DFT-PBEsol run on tetragonal PuRh₂Si₂ (plutonium rhodium silicide) [I4/mmm], +3% biaxial strain in the (100) plane (remark: not the ground state) finished: c = 10.37 Å, density = 10.16 g/cm³, mean NN distance = 2.513 Å, shortest Si nearest-neighbour distance = 2.367 Å, largest Si–ligand distance in the first coordination shell = 2.536 Å, lattice strain perpendicular to the (100) planes = -2.690 %
hybrid DFT (HSE06) run on tetragonal Ga₅AsSb₄ [I-4], +1.5% biaxial strain in the (110) plane finished: c = 6.134 Å, density = 5.375 g/cm³, mean NN distance = 2.580 Å, shortest Ga nearest-neighbour distance = 2.496 Å, largest Ga–ligand distance in the first coordination shell = 2.686 Å, lattice strain perpendicular to the (110) planes = -0.941 %
hybrid DFT (HSE06) run on C40 CrSi₂ [P6₂22], +2% uniaxial strain along [11-20] finished: c = 6.248 Å, density = 5.175 g/cm³, mean NN distance = 2.432 Å, shortest Si nearest-neighbour distance = 2.425 Å, largest Si–ligand distance in the first coordination shell = 2.555 Å, mean ε_trans = -0.309 %; vs measured: unstrained CrSi2 (C40 type, P6222): c = 6.364 Å (298 K); unstrained CrSi2 (P6222): density 4.9 g/cm³
DFT-PBEsol run on tetragonal CsRb₂ReO₄ (cesium rubidium rhenium oxide) [I-4], -2.4% uniaxial strain along [110] finished: c = 8.304 Å, density = 5.306 g/cm³, mean NN distance = 2.206 Å, shortest O nearest-neighbour distance = 1.830 Å, largest O–ligand distance in the first coordination shell = 1.834 Å, mean ε_trans = 1.191 %
DFT (r2SCAN) run on tetragonal intermetallic WNi₈ [I4/mmm], -1.2% uniaxial strain along [100] finished: c = 3.564 Å, density = 11.08 g/cm³, mean NN distance = 2.450 Å, shortest W nearest-neighbour distance = 2.465 Å, largest W–ligand distance in the first coordination shell = 2.501 Å, mean ε_trans = 0.370 %
DFT (r2SCAN) run on rhombohedral PtAgF₆ (platinum silver fluoride) [R-3], at 4 GPa (remark: doubtful) finished: c = 14.33 Å
DFT (r2SCAN) run on tetragonal intermetallic ScRhSnAl₄ [P4/mmm], -1% biaxial strain in the (100) plane finished: c = 6.756 Å, density = 5.054 g/cm³, mean NN distance = 2.634 Å, shortest Sc nearest-neighbour distance = 2.951 Å, largest Sc–ligand distance in the first coordination shell = 3.018 Å, lattice strain perpendicular to the (100) planes = 0.492 %
DFT-PBEsol run on NbWFe2Co8 [P-4m2], +0.75% biaxial strain in the (100) plane finished: c = 13.09 Å, density = 10.35 g/cm³, mean NN distance = 2.406 Å, shortest Co nearest-neighbour distance = 2.246 Å, largest Co–ligand distance in the first coordination shell = 2.351 Å, lattice strain perpendicular to the (100) planes = -0.604 %
hybrid DFT (HSE06) run on NaInHfF6 [P312], +1% biaxial strain in the (10-10) plane finished: c = 5.797 Å, density = 4.101 g/cm³, mean NN distance = 2.126 Å, shortest In nearest-neighbour distance = 2.832 Å, largest In–ligand distance in the first coordination shell = 2.874 Å, lattice strain perpendicular to the (10-10) planes = -0.904 %
hybrid DFT (HSE06) run on n = 2 Ruddlesden–Popper Sr₃Ti₂O₇, +0.75% biaxial strain in the (100) plane finished: c = 20.47 Å, density = 5.016 g/cm³, mean NN distance = 2.115 Å, shortest Sr nearest-neighbour distance = 2.522 Å, largest Sr–ligand distance in the first coordination shell = 2.778 Å, lattice strain perpendicular to the (100) planes = -0.438 %; vs measured: unstrained Sr3Ti2O7 (Sr3Ti2O7 type, I4/mmm): a = 3.9, c = 20.38 Å
hybrid DFT (HSE06) run on scheelite-type YVO₄ [I4₁/a], +1.2% biaxial strain in the (100) plane finished: c = 11.34 Å, density = 4.739 g/cm³, mean NN distance = 1.820 Å, shortest Y nearest-neighbour distance = 2.353 Å, largest Y–ligand distance in the first coordination shell = 2.417 Å, lattice strain perpendicular to the (100) planes = -1.117 %; vs measured: unstrained YVO4 (I41/a): a = 5.032, c = 11.233 Å (powder, synchrotron X-ray diffraction); unstrained YVO4 (zircon type, I41/amd): density 4.25 g/cm³ (synthetic)
DFT-PBEsol run on tetragonal intermetallic Fe₆Cu₃PdNi₂ [P4/mmm] (remark: doubtful) finished: c = 21.57 Å
DFT (r2SCAN) run on tetragonal LaTa₂Ge₂ (lanthanum tantalum germanide) [I4/mmm], +1.5% biaxial strain in the (100) plane finished: c = 12.40 Å, density = 10.25 g/cm³, mean NN distance = 2.792 Å, shortest La nearest-neighbour distance = 3.203 Å, largest La–ligand distance in the first coordination shell = 3.203 Å, lattice strain perpendicular to the (100) planes = -1.808 %
DFT (r2SCAN) run on rhombohedral Mn₃WO₆ (manganese tungsten oxide) [R-3], -1.5% uniaxial strain along [11-20] (remark: not the ground state) finished: c = 10.52 Å, density = 6.249 g/cm³, mean NN distance = 1.970 Å, shortest O nearest-neighbour distance = 1.928 Å, largest O–ligand distance in the first coordination shell = 2.391 Å, mean ε_trans = 0.621 %; vs measured: unstrained Mn3WO6 (R-3): a = 8.893, c = 10.478 Å (diffraction)
DFT (r2SCAN) run on tetragonal intermetallic CoIn₃ [P4₂/mnm], -1.6% biaxial strain in the (100) plane finished: c = 6.965 Å, density = 8.327 g/cm³, mean NN distance = 2.580 Å, shortest In nearest-neighbour distance = 2.565 Å, largest In–ligand distance in the first coordination shell = 2.714 Å, lattice strain perpendicular to the (100) planes = 1.179 %; vs measured: unstrained CoIn3 (P42/mnm): a = 6.828, c = 7.091 Å (single crystal, single-crystal XRD)
DFT (r2SCAN) run on tetragonal intermetallic Ta₄AlW₅ [P4/mmm], +1.2% biaxial strain in the (100) plane finished: c = 15.57 Å, density = 16.59 g/cm³, mean NN distance = 2.778 Å, shortest Al nearest-neighbour distance = 2.694 Å, largest Al–ligand distance in the first coordination shell = 3.317 Å, lattice strain perpendicular to the (100) planes = -1.242 %
DFT-PBEsol run on tetragonal intermetallic Fe₄Ir [I4/m], +2.4% biaxial strain in the (100) plane finished: c = 2.903 Å, density = 11.42 g/cm³, mean NN distance = 2.455 Å, shortest Ir nearest-neighbour distance = 2.535 Å, largest Ir–ligand distance in the first coordination shell = 2.903 Å, lattice strain perpendicular to the (100) planes = -2.202 %
hybrid DFT (HSE06) run on RbKCl2F12 [R-3], +2% biaxial strain in the (11-20) plane finished: c = 15.10 Å, density = 2.743 g/cm³, mean NN distance = 1.921 Å, shortest F nearest-neighbour distance = 1.762 Å, largest F–ligand distance in the first coordination shell = 1.783 Å
DFT (r2SCAN) run on tetragonal Pb₃O₄ (lead oxide) [P4₂/mbc], -2% biaxial strain in the (100) plane finished: c = 6.513 Å, density = 8.735 g/cm³, mean NN distance = 2.191 Å, shortest Pb nearest-neighbour distance = 2.162 Å, largest Pb–ligand distance in the first coordination shell = 2.343 Å, lattice strain perpendicular to the (100) planes = 3.063 %; vs measured: unstrained Pb3O4 (minium, P42/mbc): a = 8.815, c = 6.565 Å (298 K, X-ray diffraction), density 8.926 g/cm³ (298 K, X-ray density)
r²SCAN+D3(BJ) run on C4H6N6O3 [C2/c] (remark: doubtful) finished: c = 6.893 Å; vs measured: a = 12.844, b = 8.919, c = 6.988 Å (100 K, X-ray diffraction, on the paper's own axes)
hybrid DFT (HSE06) run on hexagonal LiO [P6₃/mmc], -1.5% biaxial strain in the (10-10) plane finished: c = 7.497 Å, density = 2.432 g/cm³, mean NN distance = 1.761 Å, shortest Li nearest-neighbour distance = 1.941 Å, largest Li–ligand distance in the first coordination shell = 2.147 Å, lattice strain perpendicular to the (10-10) planes = 0.671 %; vs measured: unstrained LiO (hexagonal, P63/mmc): c = 7.71 Å, density 2.31 g/cm³ (298 K)
DFT (r2SCAN) run on tetragonal Fe₅B₂Si [I4/mcm], +0.8% uniaxial strain along [100] finished: c = 10.24 Å, density = 6.893 g/cm³, mean NN distance = 2.105 Å, shortest B nearest-neighbour distance = 1.847 Å, largest B–ligand distance in the first coordination shell = 2.237 Å, mean ε_trans = -0.245 %; vs measured: unstrained Fe5B2Si (Cr5B3 type, I4/mcm): a = 5.54, c = 10.32 Å
DFT (r2SCAN) run on rhombohedral W₅Al₂C₃ (tungsten aluminum carbide) [R-3m], -1.5% biaxial strain in the (11-20) plane finished: c = 47.69 Å, density = 13.34 g/cm³, mean NN distance = 2.229 Å, shortest C nearest-neighbour distance = 2.085 Å, largest C–ligand distance in the first coordination shell = 2.182 Å, lattice strain perpendicular to the (11-20) planes = 1.341 %
hybrid DFT (HSE06) run on tetragonal CsLi₂AsO₄ [I-42m] (remark: doubtful: two programs disagree under PBEsol) finished: c = 7.677 Å